At the PBE+D3(BJ) level, ordered Ta0.5Nb0.5S2 [No. 164] shows a lattice constant a of 3.324 angstrom, a c-axis lattice parameter of 23.01 angstrom, a D_calc of 6.063 g/cm³, a mean distance to the closest neighbouring atom of 2.467 angstrom, a shortest center-to-vertex distance in the Nb coordination polyhedron of 2.467 angstrom and a d_max from Nb to its first coordination shell of 2.468 angstrom.
According to PBE+U, CuO6Sb2V [No. 14] has a lattice constant a of 5.441 angstrom, a b-axis length of 8.070 angstrom, a c-axis lattice parameter of 8.775 angstrom and a β angle of the conventional unit cell of 127.7 deg.
At the PBEsol level, Pb3S2Se [No. 71] shows a lattice constant a of 4.218 angstrom, a b-axis length of 5.976 angstrom, a c-axis lattice parameter of 12.66 angstrom, a D_calc of 7.959 g/cm³ and a mean distance to the closest neighbouring atom of 2.954 angstrom.
According to LDA, C2NNbW2 [No. 156] (under biaxial strain of +2% in the (0001) plane) has a lattice constant a of 2.960 angstrom, a c-axis lattice parameter of 8.437 angstrom, a D_calc of 12.93 g/cm³, a mean distance to the closest neighbouring atom of 2.193 angstrom, a shortest center-to-vertex distance in the N coordination polyhedron of 2.183 angstrom and a d_max from N to its first coordination shell of 2.260 angstrom.
As measured, TlGaTe2 (I4/mcm) has a = 8.429 Å. At the PBEsol level, TlGaTe2 [I4/mcm] shows a lattice constant a of 8.348 angstrom, a c-axis lattice parameter of 6.766 angstrom, a D_calc of 7.457 g/cm³, a mean distance to the closest neighbouring atom of 2.838 angstrom, a shortest center-to-vertex distance in the Te coordination polyhedron of 2.656 angstrom and a d_max from Te to its first coordination shell of 2.656 angstrom.
At the LDA level, a nanosheet of ReS4W (uniaxial strain of -1% in the sheet plane, transverse to the shortest primitive vector) shows a lattice constant a of 3.074 angstrom, a b-axis length of 5.359 angstrom, a mean distance to the closest neighbouring atom of 2.365 angstrom, a thickness d from the bottommost to the topmost atom of 3.286 angstrom, a shortest center-to-vertex distance in the S coordination polyhedron of 2.347 angstrom and a d_max from S to its first coordination shell of 2.415 angstrom.
Measurements on ZnS (R3m) find a = 3.83, c = 46.88 Å (15-layer polytype, single crystal, single-crystal X-ray diffraction). Measurements on ZnS (phase not stated) find a density of 4100 kg/m³ (Ag-activated scintillator). At the PBEsol level, 15R-zinc sulphide shows a lattice constant a of 3.787 angstrom, a c-axis lattice parameter of 46.47 angstrom, a D_calc of 4.205 g/cm³, a mean distance to the closest neighbouring atom of 2.320 angstrom and a closest interatomic contact involving zinc of 2.319 angstrom.
According to rev-vdW-DF2, HfReS2Se2 [No. 187] (under biaxial strain of +3.6% in the (0001) plane) has a lattice constant a of 3.566 angstrom, a c-axis lattice parameter of 12.21 angstrom, a D_calc of 7.242 g/cm³, a mean distance to the closest neighbouring atom of 2.575 angstrom, a shortest center-to-vertex distance in the Se coordination polyhedron of 2.671 angstrom and a d_max from Se to its first coordination shell of 2.671 angstrom.
In experiments on MnS (α, Fm-3m), the density is 3.99 g/cm³ (pycnometry). According to PBE, MnS [P63/mmc] has a lattice constant a of 3.545 angstrom, a c-axis lattice parameter of 5.932 angstrom, a D_calc of 4.476 g/cm³, a mean distance to the closest neighbouring atom of 2.527 angstrom, a shortest center-to-vertex distance in the Mn coordination polyhedron of 2.527 angstrom and a d_max from Mn to its first coordination shell of 2.527 angstrom.
According to PBEsol, BCd2LaRu2 [No. 123] (under biaxial strain of +4.5% in the (001) plane) has a lattice constant a of 4.446 angstrom, a c-axis lattice parameter of 5.715 angstrom, a D_calc of 8.477 g/cm³, a mean distance to the closest neighbouring atom of 2.476 angstrom, a shortest center-to-vertex distance in the B coordination polyhedron of 2.223 angstrom and a d_max from B to its first coordination shell of 2.223 angstrom.
According to PBE+D3(BJ), ordered AlSe0.5S0.5 [No. 187] has a lattice constant a of 3.636 angstrom, a c-axis lattice parameter of 16.03 angstrom, a D_calc of 2.986 g/cm³, a mean distance to the closest neighbouring atom of 2.382 angstrom, a shortest center-to-vertex distance in the Al coordination polyhedron of 2.337 angstrom and a d_max from Al to its first coordination shell of 2.570 angstrom.
According to PBE, MgZnO2 [R3m] (+2% biaxial strain in the (0001) plane) has a lattice constant a of 3.336 angstrom, a c-axis lattice parameter of 15.69 angstrom, a D_calc of 4.008 g/cm³, a mean distance to the closest neighbouring atom of 2.003 angstrom, a shortest center-to-vertex distance in the Zn coordination polyhedron of 2.007 angstrom and a d_max from Zn to its first coordination shell of 2.032 angstrom.
At the PBEsol level, MnCoAs [P4/nmm] (-1% biaxial strain in the (001) plane) shows a lattice constant a of 3.548 angstrom, a c-axis lattice parameter of 5.936 angstrom, a D_calc of 8.393 g/cm³, a mean distance to the closest neighbouring atom of 2.358 angstrom, a shortest center-to-vertex distance in the Co coordination polyhedron of 2.332 angstrom and a d_max from Co to its first coordination shell of 2.682 angstrom.
According to r2SCAN, Al3B5As8 [Pm] has a lattice constant a of 8.356 angstrom, a b-axis length of 3.478 angstrom, a c-axis lattice parameter of 9.399 angstrom, a D_calc of 4.470 g/cm³, a mean distance to the closest neighbouring atom of 2.071 angstrom and a β angle of the conventional unit cell of 92.71 deg.
According to r2SCAN, Ge2Si3 [R-3m] has a lattice constant a of 3.910 angstrom, a c-axis lattice parameter of 47.89 angstrom, a D_calc of 3.607 g/cm³ and a mean distance to the closest neighbouring atom of 2.385 angstrom.
As measured, InSc2 (P63/mmc) has a = 5.05, c = 6.3 Å (powder). At the PBEsol level, InSc2 [No. 194] shows a lattice constant a of 4.992 angstrom, a c-axis lattice parameter of 6.201 angstrom, a D_calc of 5.081 g/cm³, a mean distance to the closest neighbouring atom of 2.955 angstrom, a shortest center-to-vertex distance in the Sc coordination polyhedron of 2.882 angstrom and a d_max from Sc to its first coordination shell of 3.272 angstrom.
According to PBE, Mg7Ti [No. 187] has a lattice constant a of 6.356 angstrom, a c-axis lattice parameter of 5.013 angstrom, a D_calc of 2.064 g/cm³, a mean distance to the closest neighbouring atom of 3.094 angstrom, a shortest center-to-vertex distance in the Ti coordination polyhedron of 3.072 angstrom and a d_max from Ti to its first coordination shell of 3.178 angstrom.
Measurements on AsNiSe (P213) at ambient pressure find a = 5.845 Å. Measurements on AsNiSe (jolliffeite, Pa-3) at ambient pressure find a density of 7.1 g/cm³. At the PBE level, AsNiSe [No. 198] (16 GPa) shows a lattice constant a of 5.651 angstrom, a D_calc of 7.825 g/cm³, a mean distance to the closest neighbouring atom of 2.338 angstrom, a shortest center-to-vertex distance in the As coordination polyhedron of 2.330 angstrom, a d_max from As to its first coordination shell of 2.453 angstrom and a volumetric strain of -11.16 %.
In experiments on PdCu (Pm-3m), a = 2.99 Å (CsCl type). According to PBE, B2 PdCu [Pm-3m] has a lattice constant a of 3.015 angstrom, a D_calc of 10.30 g/cm³ and a mean distance to the closest neighbouring atom of 2.611 angstrom.
According to r2SCAN, Hf2ZrTiO8 [P-42m] (+1.2% biaxial strain in the (001) plane) has a lattice constant a of 5.099 angstrom, a c-axis lattice parameter of 5.018 angstrom, a D_calc of 7.941 g/cm³, a mean distance to the closest neighbouring atom of 2.001 angstrom, a shortest center-to-vertex distance in the Zr coordination polyhedron of 2.096 angstrom and a d_max from Zr to its first coordination shell of 2.358 angstrom.
At the PBEsol level, AuIn4Ni7 [No. 187] (12 GPa) shows a lattice constant a of 4.236 angstrom, a c-axis lattice parameter of 10.26 angstrom, a D_calc of 11.11 g/cm³, a mean distance to the closest neighbouring atom of 2.466 angstrom, a shortest center-to-vertex distance in the Ni coordination polyhedron of 2.446 angstrom and a d_max from Ni to its first coordination shell of 2.804 angstrom.
At the r2SCAN level, PdPtSi2 [No. 31] (3 GPa) shows a lattice constant a of 3.520 angstrom, a b-axis length of 5.568 angstrom, a c-axis lattice parameter of 6.002 angstrom, a D_calc of 10.10 g/cm³, a mean distance to the closest neighbouring atom of 2.422 angstrom and a shortest center-to-vertex distance in the Pd coordination polyhedron of 2.412 angstrom.
As measured, O3PdSr2 (Immm) has a = 3.544, b = 3.97, c = 12.84 Å (diffraction, on the paper's own axes). As measured, unstrained O3PdSr2 (Immm) has a density of 6.06 g/cm³ (X-ray density, X-ray powder diffraction). According to PBE, O3PdSr2 [No. 71] (under biaxial strain of +2.4% in the (001) plane) has a lattice constant a of 3.672 angstrom, a b-axis length of 4.129 angstrom, a c-axis lattice parameter of 12.75 angstrom, a D_calc of 5.663 g/cm³, a mean distance to the closest neighbouring atom of 2.188 angstrom and a shortest center-to-vertex distance in the Sr coordination polyhedron of 2.450 angstrom.
Experimentally, unstrained Nb2C (Mo2C type, P-3m1) has a density of 7.85 g/cm³ (x-ray). Experimentally, unstrained Nb2C (Mo2C type, pseudohexagonal, P-3m1) has a = 3.128, c = 4.974 Å. According to PBEsol, diniobium carbide [No. 164] (under biaxial strain of +1% in the (0001) plane) has a lattice constant a of 3.141 angstrom, a c-axis lattice parameter of 4.917 angstrom, a D_calc of 7.818 g/cm³, a mean distance to the closest neighbouring atom of 2.189 angstrom, a shortest center-to-vertex distance in the C coordination polyhedron of 2.189 angstrom and a d_max from C to its first coordination shell of 2.189 angstrom.